Simulation summary

At the PET-MAD-S 1.6 (machine-learned potential) level, tetragonal WAl3 (I4/mmm, #139) (remark: without LO-TO splitting) shows a highest-frequency Γ mode without LO–TO splitting of 390 cm⁻¹.
At the GGA-PBEsol level, tetragonal CuO (P4_2/mmc, #131) (remark: doubtful; without LO-TO splitting) shows a highest-frequency Γ mode without LO–TO splitting of 539 cm⁻¹. Experimentally, CuO (monoclinic (tenorite), C2/c) has a highest zone-centre phonon of 625 cm⁻¹ (powder, 300 K, Raman spectroscopy).
According to PET-OMAD-S (machine-learned potential), tetragonal Sn3Ge (P-4m2, #115) ((001) biaxial strain, ε = -2.4%) (remark: without LO-TO splitting) has a highest-frequency Γ mode without LO–TO splitting of 215 cm⁻¹.
According to rev-vdW-DF2, hexagonal BN (P-6m2, #187) ([11-20] axis strained uniaxially by +1.5%) (remark: without LO-TO splitting) has a highest-frequency Γ mode without LO–TO splitting of 1325 cm⁻¹. When unstrained BN (hexagonal, P63/mmc) is measured, the highest zone-centre phonon is 1370 cm⁻¹ (Lorentz oscillator parameters from literature infrared data).
At the SevenNet-0 (machine-learned potential) level, triclinic SiGe (P1, #1) (remark: doubtful; without LO-TO splitting) shows a highest-frequency Γ mode without LO–TO splitting of 356 cm⁻¹. As measured, Si0.5Ge0.5 (diamond-type random alloy, Fd-3m) has a highest zone-centre phonon of 490 cm⁻¹ (film, 300 K, Raman scattering).
According to GFN1-xTB (tight binding), trigonal GeSi3 (P3m1, #156) (remark: without LO-TO splitting) has a highest-frequency Γ mode without LO–TO splitting of 444 cm⁻¹. Experiment gives Si0.75Ge0.25 (diamond-type random alloy, Fd-3m) a highest zone-centre phonon of 502 cm⁻¹ (film, 300 K, Raman scattering).
At the GGA-PBEsol level, cubic Mg3ZnS4 (Pm-3m, #221) (-2.25% (001) biaxial strain, out-of-plane dimension fixed) (remark: without LO-TO splitting) shows a highest-frequency Γ mode without LO–TO splitting of 363 cm⁻¹.
According to PET-OMAD-S (machine-learned potential), rock-salt AgI (remark: without LO-TO splitting) has a highest-frequency Γ mode without LO–TO splitting of 69 cm⁻¹. Experimentally, AgI (P63mc) has a highest zone-centre phonon of 112 cm⁻¹ (nanostructure, Raman scattering).